First-principles data

Compound	Symmetry	experiment	Method	Result
Fe6Ga	C2/m	-	r²SCAN	shear modulus μ 78 GPa; Young's modulus of elasticity 203 GPa
spinel manganese(II) chromite	-	net moment = 0.157 μB/atom (roughly, in a non-collinear spiral order, at 5 K, from magnetisation curves, on a powder)	r2SCAN+U	site magnetic moment (max.) 4.02 μ_B; μ_0M_s 0.15 T; energy by which FM order is favored over the best competing order -25.4 meV per magnetic atom